| compound | system | functional | result | measured |
|---|---|---|---|---|
| NiAs-type molybdenum mononitride | +1.5% biaxial strain in the (11-20) plane | PW91 | density of states N(E) averaged over approximately EF ± 0.2 eV 0.509 states/eV per atom; average electron speed at the Fermi level 6.534 10⁵ m/s | - |
| D8₈ Mn₅Si₃ | - | MS2 | density of states N(E) averaged over approximately EF ± 0.4 eV 0.528 states/eV per atom; electron spin polarization in an energy window around EF -12.24 %; highest spin magnetic moment among all atomic sites 3.124 μB | ordered moment = 2.3 μB (for Mn, the largest of the sites' moments) |